First-principles data

## chalcopyrite cadmium germanium phosphide (I-42d)
SCAN results
volume: 22 Å^3/atom
experimental value: volume = 22.15 Å³/atom (diffraction)

## orthorhombic Nb5Pd (Cmmm)
TM results
volume: 17 Å^3/atom

## orthorhombic Mg2ZrO4 (Pbam)
DFT (PBEsol) results
volume: 11 Å^3/atom

## RbMgCuSe2 (Cmme)
MACE-MPA-0 (machine-learned potential) results
volume: 29 Å^3/atom